{"compound": "perovskite MgGeO3", "space_group": "Pnma", "system": "-0.5% biaxial strain in the (001) plane", "method": "DFT-PBEsol", "remark": "without LO-TO splitting", "highest zone-center phonon [cm-1]": 743, "measured": "unstrained MgGeO3 (R-3): highest zone-centre phonon = 722 cm⁻¹ (powder, Raman and infrared spectroscopy)"}
{"compound": "Cr3Pb", "space_group": "Pm-3n", "method": "DFT-PBEsol", "remark": "doubtful", "bulk modulus [GPa]": 203}
{"compound": "Cu", "space_group": "Fm-3m", "method": "SevenNet-0 (machine-learned potential)", "volume [Å³/atom]": 12, "measured": "volume = 11.58 Å³/atom (diffraction)"}
{"compound": "Mg2ZnO3", "space_group": "P-3m1", "system": "-1% biaxial strain in the (0001) plane", "method": "BLYP", "electron effective mass [m_e]": 0.34}
{"compound": "ordered Zr0.5Ti0.5Ge0.5Si1.5", "space_group": "No. 5", "method": "PET-OMat-S (machine-learned potential)", "formation energy [eV/atom]": -0.5}
{"compound": "Sr6Ru2ZnO12", "space_group": "C2/m", "method": "DFT-PBE", "lattice constant a [Å]": 16.65, "lattice constant b [Å]": 5.543, "lattice constant c [Å]": 6.977, "density [g/cm³]": 5.539, "mean distance to the nearest neighbour [Å]": 2.120, "β of the conventional cell [°]": 113.4}
{"compound": "Fe2PdCu", "space_group": "No. 156", "method": "DFT-PBEsol", "magnetic moment [μB/atom]": 1.4}
{"compound": "TaRuRhCo", "space_group": "No. 47", "system": "at 7.5 GPa", "method": "DFT-PBE", "volume [Å³/atom]": 14}
{"compound": "SnWO5", "space_group": "Cc", "system": "-1% uniaxial strain along [010]", "method": "PET-OMat-S (machine-learned potential)", "volume [Å³/atom]": 13}
{"compound": "ordered In0.5Al0.5S0.75Se0.25", "space_group": "No. 6", "system": "+0.75% biaxial strain in the (010) plane", "method": "HSE06@PBE", "calculated smallest direct gap [eV]": 2.694}
{"compound": "ordered Cs0.5Rb0.5PbI3", "space_group": "No. 123", "method": "HSE06@PBE", "calculated smallest direct gap [eV]": 1.730}
{"compound": "wurtzite magnesium telluride", "system": "+1.5% biaxial strain in the (0001) plane, other dimensions held", "method": "DFT-PBE", "remark": "without LO-TO splitting", "highest zone-center phonon [cm-1]": 245}
{"compound": "Nb2V2CN3", "space_group": "No. 44", "method": "PET-MAD-S 1.6 (machine-learned potential)", "volume [Å³/atom]": 10}
{"compound": "Ni7Ge2Si2", "space_group": "P3m1", "method": "PET-OMat-S (machine-learned potential)", "volume [Å³/atom]": 12}
{"compound": "Mn2PtPd", "space_group": "No. 47", "method": "SevenNet-0 (machine-learned potential)", "remark": "not the ground state", "formation energy [eV/atom]": -0.3}
{"compound": "ordered CdS0.5Se0.5", "space_group": "No. 8", "method": "TASK", "calculated band gap [eV]": 2.3}
{"compound": "rutile-type silica", "method": "DFT-PBEsol", "shear modulus (Hill average) [GPa]": 211.3, "Young's modulus (Hill average) [GPa]": 511.4, "measured": "shear modulus = 220 GPa (stishovite), Young's modulus = 536.16 GPa (stishovite, 298 K, isotropic aggregate average from single-crystal elastic constants)"}
{"compound": "Hf2NiCu", "space_group": "Amm2", "system": "+1% biaxial strain in the (001) plane, other dimensions held", "method": "DFT-PBE", "density of states within about 0.2 eV of the Fermi level [states/eV per atom]": 0.985, "mean Fermi velocity [10⁵ m/s]": 2.194, "energy relative to the unstrained cell [meV/atom]": 3.167, "mean in-plane stress, positive in tension [GPa]": 2.891}
{"compound": "K5AuO2I2", "space_group": "No. 55", "system": "at 1 GPa", "method": "DFT-PBEsol", "electron effective mass [m_e]": 0.92}
{"compound": "H4Pb2CuO4Cl2", "space_group": "P4mm", "system": "-1% biaxial strain in the (001) plane", "method": "DFT-PBEsol", "remark": "doubtful: the gap is so narrow that the bands may be inverted", "electron effective mass [m_e]": 0.86}
{"compound": "GaB2N2As", "space_group": "No. 156", "system": "at 2.5 GPa", "method": "DFT-PBEsol", "density of states within about 0.2 eV of the Fermi level [states/eV per atom]": 0.056}
{"compound": "clinosafflorite (cobalt diarsenide)", "system": "+3% shear strain between [010] and [001]", "method": "DFT-PBEsol", "energy relative to the unstrained cell [meV/atom]": 5.271, "shear stress [GPa]": 3.739}
{"compound": "B1 indium antimonide", "system": "+0.5% uniaxial strain along [111]", "method": "DFT-PBEsol", "lattice constant a [Å]": 6.039, "density [g/cm³]": 7.135, "mean distance to the nearest neighbour [Å]": 3.019, "shortest distance from In to its first shell of neighbours [Å]": 3.019, "longest distance from In to its first shell of neighbours [Å]": 3.019, "mean transverse strain [%]": -0.247, "measured": "unstrained InSb (cubic, F-43m): density = 5.78 g/cm³"}
{"compound": "LaMnCo", "space_group": "No. 74", "system": "+1.5% biaxial strain in the (001) plane", "method": "PET-OMat-S (machine-learned potential)", "energy relative to the unstrained cell [meV/atom]": -0.203, "mean in-plane stress, positive in tension [GPa]": -0.110}